Calculated properties

MnCo4Al5 in P4/mmm; AM05; computed energy gap: 0.00 eV
AlPO4 in Cmcm; HSE06 (remark: doubtful: two programs disagree under PBEsol); E_f: -2.75 eV atom⁻¹ [observed: AlPO4 (P3221): formation enthalpy = -1734 kJ/mol (298.15 K, HF solution calorimetry of Juza et al.)]